formula & space group & system & method & remark & highest zone-center phonon [cm-1] & experiment \\
\hline
Rb2ZnF6 & Fm-3m & - & DFT-PBEsol & without LO-TO splitting & 482 & - \\
Ba2SrSc & F-43m & - & DFT-PBEsol & without LO-TO splitting & 112 & - \\
Ni2B & I4/mcm & - & DFT-PBEsol & without LO-TO splitting & 500 & - \\
Heusler alloy TiRu2Ge & - & - & rev-vdW-DF2 & without LO-TO splitting & 242 & - \\
MnSi2 & P4/mmm & - & DFT (LDA) & doubtful: differences from other cells or methods may come from unequal k-meshes, smearings or other settings; without LO-TO splitting & 507 & - \\
Ta4Cr3 & P6/mmm & +3.6% uniaxial strain along [0001] & DFT-r2SCAN & without LO-TO splitting & 311 & - \\
LiNbSO6 & R3 & - & PET-OMat-S (machine-learned potential) & without LO-TO splitting & 894 & - \\
Hg2ZnSeTe2 & I-4m2 & - & DFT-r2SCAN & without LO-TO splitting & 178 & - \\
L12-ordered Au3Cu & - & -1.5% uniaxial strain along [111] & PET-OMAD-S (machine-learned potential) & without LO-TO splitting & 168 & - \\
SrCu2O3 & Cmmm & - & BLYP & without LO-TO splitting & 557 & - \\
alpha-Sn & - & - & DFT-PBEsol & without LO-TO splitting & 181 & Sn (diamond cubic (alpha-Sn), Fd-3m): highest zone-centre phonon 198 cm⁻¹ (film, 300 K, Raman spectroscopy) \\
GeNb2GaSb2 & P-4m2 & - & DFT-r2SCAN & without LO-TO splitting & 243 & - \\